| compound | space group | method | cell volume per atom [A^3/atom] | experiment |
|---|---|---|---|---|
| Zn<sub>2</sub>MgN<sub>2</sub> | P-3m1, trigonal | DFT (r2SCAN) | 10.9 | - |
| TaAuSr<sub>2</sub>O<sub>6</sub> | I4/m, tetragonal | DFT (r2SCAN) | 13.7 | - |
| PdCsTe<sub>2</sub> | Cmce, orthorhombic | r2SCAN+rVV10 | 36.3 | - |
| Co<sub>2</sub>TiSi<sub>2</sub> | I4/mmm, tetragonal | DFT (r2SCAN) | 12.6 | - |
| MgCaLi<sub>2</sub>Cl<sub>6</sub> | C2/c, monoclinic | DFT (r2SCAN) | 23.4 | - |
| Pb<sub>4</sub>BaSe<sub>5</sub> | I4/m, tetragonal | r2SCAN+rVV10 | 30.5 | - |
| NaBC<sub>4</sub>O<sub>8</sub> | Cmcm, orthorhombic | DFT (r2SCAN) | 11.6 | volume = 11.74 Å³/atom (295 K, diffraction) |
| ZrYGe<sub>2</sub> | Amm2, orthorhombic | DFT (PBE) | 20.8 | - |
| LuOAt | Pmmn | r2SCAN+D4 | 26.8 | - |
| GaZrPd<sub>2</sub> | Fm-3m, cubic | DFT (r2SCAN) | 16.5 | - |
| 6R-TaS<sub>2</sub> | - | r2SCAN+rVV10 | 19.4 | TaS2 (Fmm2): volume = 35.06 Å³/atom (diffraction) |
| HfKCsCl<sub>6</sub> | F-43m, cubic | DFT (r2SCAN) | 30.2 | - |